## CrLiRb₂I₆, (101̄0) slab, slab thickness of about 14 Å, surface indexed in the ordered cell
HSE03 results
ionization energy: 5.67 eV

## NbMoVS₆ (Cm)
r2SCAN+D3(BJ) results
average interlayer distance d: 5.995 Å

## Zn2In3 (P4/mbm), (100) surface, 10.8 Å film
PBEsol results
vacuum work function: 4.16 eV

## CaPt2GeSi (P4/nmm)
HSE06 results
computed band-gap energy: 0.00 eV

## Pd₆Ca₂Sb₃ (P31m), substitutional bismuth impurity at the antimony site, substituted fraction x = 1/9
PBEsol results
mean density of states in a window of roughly ±0.4 eV centred on EF: 0.417 states/eV per atom

## Cu₂AgY₅ (I4/mcm), neutral interstitial carbon atom, calculated in a cell of 32 atoms
PBEsol results
mean density of states in a window of roughly ±0.4 eV centred on EF: 1.100 states/eV per atom

## KH2MnPO5 (Pmn21), (100) surface, 11.3 Å film
PBEsol results
remark: not the ground state
largest on-site spin moment: 3.988 μB

## O3-type sodium titanium disulfide
TASK results
mean density of states in a window of roughly ±0.4 eV centred on EF: 0.576 states/eV per atom

## rock-salt SrS (Fm-3m), neutral Sr vacancy, 32-atom cell, S-rich
r2SCAN+D3(BJ)-ATM results
E_f: 3.29 eV

## Bi₃Au₃Ba(0001) (P6₃/m), 7.2-Å-thick slab
WC results
ionization energy: 3.63 eV

## lead(II) oxide (Pnma), freestanding sheet, thickness 1 layer
vdW-DF results
computed band-gap energy: 2.27 eV
experimental value: bulk PbO (tetragonal alpha-PbO (litharge), P4/nmm): band gap = 1.8 eV (single crystal, reflectivity)

## Cr₂Mo (P6₃/mmc), neutral interstitial carbon atom, calculated in a cell of 36 atoms
HISS results
mean density of states in a window of roughly ±0.4 eV centred on EF: 0.618 states/eV per atom